Calculated properties

compound	space group	case	measured	method	cell volume per atom [Å³/atom]
ordered Cd0.2Zn0.8Se0.6Te0.4	R3m	-	-	HISS	26.0
Ca3AlGa2Si2TaO14	C2	-	-	SevenNet-0 (machine-learned potential)	12.6
Hf-Au-Cu compound HfAu2Cu	P4/mmm	-	-	PET-OMat-S (machine-learned potential)	17.1
GeSn8C	R3m	-	-	MACE-MPA-0 (machine-learned potential)	30.3
Cr6PdPtN2 (chromium palladium platinum nitride)	Fm-3m	-	-	r²SCAN+rVV10	11.0
Cs3Ga3Sb2AsH3	R3	-	-	PET-MAD-S 1.6 (machine-learned potential)	26.8
SiC	Cmmm	+1.6% (001) biaxial strain	unstrained SiC (24-layer polytype, R3m): volume 10.37 Å³/atom (diffraction)	GFN1-xTB (tight binding)	15.7
W-Ir-Pt compound W2IrPt	Cmmm	-	-	r²SCAN+SOC	15.0